DFT results

Within PET-MAD-S 1.6 (machine-learned potential), valentinite (Sb$_2$O$_3$) (-1.5% uniaxial strain along [001]) is found to have a mean atomic volume of 16.5 Å3/atom. Measurements on unstrained Sb2O3 (Pccn) find a volume of 16.50 Å³/atom (diffraction).